crystal, space group, case, lab value, functional, remark, result
TiMo5, "C2/m, No. 12", -, -, r2SCAN meta-GGA, −2.19 eV and −2.19 eV on other faces, adsorption energy of N by r2SCAN -2.52 eV
Na2CdGe2Se6, "Cc, No. 9", -, -, HSE06+D3, -, net magnetic moment 0.00 μB/atom
Pd16B3 (310) surface, "C2/c, No. 15", -, -, RPBE, -, work function 4.56 eV
Pb31FeSe32, "Pm-3m, No. 221", -, -, r2SCAN+rVV10, -, theoretical band gap 0.38 eV
Rb-microcline (RbAlSi3O8), -, (100) slab, -, "DD-RSH-CAM, as a correction to r2SCAN+rVV10", -, ionisation energy by DD-RSH-CAM 10.88 eV; electron affinity by DD-RSH-CAM 0.99 eV
Zr4MoC5, "R-3m, No. 166", interstitial S atom (S_{i}), -, r2SCAN meta-GGA, "with one C atom pushed out of its site, with the framework broken", binding energy of one added S atom -0.22 eV
Rb4CdP2, R-3m, (0001) surface, -, r2SCAN+rVV10, -, semilocal electron affinity 1.43 eV; semilocal ionisation energy 2.36 eV
Hf3Fe2Si3, Cmcm, -, -, DFT-LDA, -, net magnetic moment 0.00 μB/atom
FeRu16Si15, Fm-3m, -, -, r2SCAN meta-GGA, -, bulk modulus 279 GPa
BiSc3Te2, R-3m, -, -, r2SCAN meta-GGA, -, net magnetic moment 0.00 μB/atom
LaPdI, P-3m1, -, -, HSE06 hybrid DFT, -, net magnetic moment 0.00 μB/atom
HgCd5O6, "C2/m, No. 12", -, -, r2SCAN meta-GGA, the crystal is unstable, energy to give off O2 0.86 eV per molecule
Hf4AlP, I422, -, -, r2SCAN meta-GGA, -, bulk modulus 139 GPa
La2MoO6, "I41/acd, No. 142", spin polarization neglected, -, r2SCAN+U, -, density 5.78 g/cm³
SrCuSeF, "P4/nmm, No. 129", -, volume 18.25 Å³/atom (diffraction), r2SCAN meta-GGA, -, volume 18.1 Å³/atom
MgRuGa, "Cmcm, No. 63", -, -, r2SCAN meta-GGA, -, bulk modulus 75 GPa